DFT-PBE gives rhombohedral Ga₅P₄As (#160) a volume of 21.4 Å³ per atom.
DFT-PBE gives wurtzite GaAs (#186) a shear modulus (Hill average) of 36.97 GPa, a Young's modulus (Hill average) of 90.91 GPa, a Poisson's ratio (Hill average) of 0.229, a Vickers hardness (empirical estimate) of 5.583 GPa and a longitudinal speed of sound in a polycrystal of 4.608 km/s. Experiment gives GaAs (F-43m) a shear modulus of 47 GPa (polycrystal, 298 K), a Young's modulus of 116 GPa, a Poisson's ratio of 0.24, a Vickers hardness of 6.8 GPa (load 0.5 N, 295 K) and a longitudinal speed of sound of 5.24 km/s.